SnCdSeTe in Pm | LDA | density of states N(E) averaged over approximately EF ± 0.2 eV 0.200 states/eV per atom | Hill shear modulus 20.96 GPa | E_Hill 54.47 GPa | ν (Hill average) 0.299
CsCl-type OsSi | PBEsol (remark: doubtful) | density of states N(E) averaged over approximately EF ± 0.2 eV 0.146 states/eV per atom
Lu-In-Al compound LuIn2Al in P4/mmm | PBE (remark: doubtful: the k-mesh, or the interpolation on it, may be too coarse) | density of states N(E) averaged over approximately EF ± 0.2 eV 0.458 states/eV per atom | average vF 6.569 10⁵ m/s
hexagonal Pd2Ge in P-62m, +1.5% isotropic strain within the (0001) plane | PBE | density of states N(E) averaged over approximately EF ± 0.2 eV 0.236 states/eV per atom | elastic strain energy 1.452 meV atom⁻¹ | average in-plane normal stress (+ tensile, − compressive) 0.828 GPa
Al3B5C in Amm2, +1.5% isotropic strain within the (001) plane | PBE | density of states N(E) averaged over approximately EF ± 0.2 eV 0.178 states/eV per atom | elastic strain energy 4.541 meV atom⁻¹ | average in-plane normal stress (+ tensile, − compressive) 5.707 GPa
iridium platinum oxide (IrPtO4) in Cmmm | LAK | density of states N(E) averaged over approximately EF ± 0.2 eV 0.606 states/eV per atom
Li2IrFeO4 in R-3m, at 3 GPa | PBEsol | density of states N(E) averaged over approximately EF ± 0.2 eV 0.671 states/eV per atom | spin polarization ratio near the Fermi energy -16.18 % | maximum local spin moment 3.873 μB
palladium indium antimonide (Pd2InSb) in Pmma | PBE | density of states N(E) averaged over approximately EF ± 0.2 eV 0.458 states/eV per atom
L12 TiPt3 in Pm-3m | PBEsol (remark: doubtful: the average over energy may be far from the value at the Fermi level itself, and can even change the other way) | density of states N(E) averaged over approximately EF ± 0.2 eV 0.424 states/eV per atom
zirconium molybdenum nitride (ZrMoN2) in P-6m2 | r²SCAN | density of states N(E) averaged over approximately EF ± 0.2 eV 0.358 states/eV per atom | average vF 4.642 10⁵ m/s
zincblende GaBi, uniaxially strained by +1.6% along [001], zero transverse strain | PBEsol (remark: doubtful: the k-mesh, or the interpolation on it, may be too coarse) | density of states N(E) averaged over approximately EF ± 0.2 eV 0.116 states/eV per atom
Ag2PbPBr in Cmmm, on the lattice of K2PbPBr | SCAN (remark: doubtful) | density of states N(E) averaged over approximately EF ± 0.2 eV 0.416 states/eV per atom
gold tin antimonide (AuSn8Sb) in C222, (100) biaxial strain, ε∥ = +4.5%, ε⊥ = 0 | PBE (remark: doubtful) | density of states N(E) averaged over approximately EF ± 0.2 eV 0.548 states/eV per atom | elastic strain energy 30.40 meV atom⁻¹
TaMoCo4 in F-43m | PBEsol | density of states N(E) averaged over approximately EF ± 0.2 eV 1.725 states/eV per atom
Pt6GeSi2 in P31m, at 4 GPa | MS2 (remark: doubtful) | density of states N(E) averaged over approximately EF ± 0.2 eV 0.175 states/eV per atom
InBPAs in P3m1, +0.8% isotropic strain within the (10-10) plane | r²SCAN | density of states N(E) averaged over approximately EF ± 0.2 eV 0.037 states/eV per atom
niobium carbide (Nb4C3) in R-3m, under uniaxial strain of -0.5% in the [11-20] direction | PBEsol (remark: doubtful: the cells may differ in a second way, such as a distortion that only some of them made, so their differences needn't come from the stated change) | density of states N(E) averaged over approximately EF ± 0.2 eV 0.347 states/eV per atom | elastic strain energy -0.728 meV atom⁻¹ | uniaxial stress σ (positive in tension) -1.193 GPa
Ti4CoNiCu2 in P4mm, +2.4% biaxial strain in the (110) plane | r²SCAN | density of states N(E) averaged over approximately EF ± 0.2 eV 0.751 states/eV per atom | spin polarization ratio near the Fermi energy -15.17 % | maximum local spin moment 1.556 μB
Co-Ni compound CoNi3 in P4/mmm | rSCAN | density of states N(E) averaged over approximately EF ± 0.2 eV 0.894 states/eV per atom | average vF 3.054 10⁵ m/s | spin polarization ratio near the Fermi energy -69.56 % | maximum local spin moment 1.993 μB; vs measured: CoNi3 (alloy, Fm-3m): ordered moment 1.9 μB (for Co, neutron diffuse scattering)
tetrataenite (NiFe) | revPBE | density of states N(E) averaged over approximately EF ± 0.2 eV 0.662 states/eV per atom | average vF 4.517 10⁵ m/s | spin polarization ratio near the Fermi energy -51.23 % | maximum local spin moment 2.697 μB; vs measured: Fe0.5Ni0.5 (alloy, Fm-3m): ordered moment 2.54 μB (single crystal, for Fe, 300 K, disordered, neutron scattering)
lead copper hafnium oxide (PbCuHfO4) in I4mm, with the lattice vectors of BaCuHfO4 | PBEsol | density of states N(E) averaged over approximately EF ± 0.2 eV 0.118 states/eV per atom
ZnTe in P63/mmc, on the lattice of MnTe | r²SCAN | density of states N(E) averaged over approximately EF ± 0.2 eV 0.240 states/eV per atom | average vF 4.795 10⁵ m/s
Pt2Si in I4/mmm, +1.5% uniaxial strain along [001] | PBE | density of states N(E) averaged over approximately EF ± 0.2 eV 0.248 states/eV per atom | average vF 10.76 10⁵ m/s | elastic strain energy 1.850 meV atom⁻¹ | uniaxial stress σ (positive in tension) 2.582 GPa
W2MoGe2Si4 in C2/m | r²SCAN | density of states N(E) averaged over approximately EF ± 0.2 eV 0.085 states/eV per atom
rocksalt NbC in Fm-3m | r²SCAN | density of states N(E) averaged over approximately EF ± 0.2 eV 0.352 states/eV per atom | average vF 8.482 10⁵ m/s
SbGaP2 in P-4m2 | PBEsol+D3 | density of states N(E) averaged over approximately EF ± 0.2 eV 0.510 states/eV per atom | average vF 5.627 10⁵ m/s
Ag4AsF in R-3m, pressurized to 5 GPa | PBE+D3(BJ) | density of states N(E) averaged over approximately EF ± 0.2 eV 0.173 states/eV per atom
Ta2W2CN3 in Imm2 | PBEsol | density of states N(E) averaged over approximately EF ± 0.2 eV 0.261 states/eV per atom
gamma-Ni | r²SCAN | density of states N(E) averaged over approximately EF ± 0.2 eV 1.222 states/eV per atom | average vF 3.559 10⁵ m/s | spin polarization ratio near the Fermi energy -77.27 % | Hill shear modulus 108.0 GPa | E_Hill 277.8 GPa | elastic tensor component C11 308.3 GPa; vs measured: shear modulus 80 GPa, Young's modulus 210 GPa (298 K), C11 246.5 GPa (single crystal, 293 K, adiabatic)
chromium manganese silicide (CrMnSi2) in P2_1, uniaxially strained by +3% along [010], zero transverse strain | PBE | density of states N(E) averaged over approximately EF ± 0.2 eV 0.769 states/eV per atom | spin polarization ratio near the Fermi energy 3.09 % | maximum local spin moment 1.341 μB | uniaxial stress σ (positive in tension) 9.184 GPa
zinc tin selenide (ZnSnSe2) in Imma | optB88-vdW | density of states N(E) averaged over approximately EF ± 0.2 eV 0.188 states/eV per atom
Au-Ag-Sn compound AuAg3Sn4 in C2/m, with the lattice vectors of AuCu3Sn4 | revPBE | density of states N(E) averaged over approximately EF ± 0.2 eV 0.288 states/eV per atom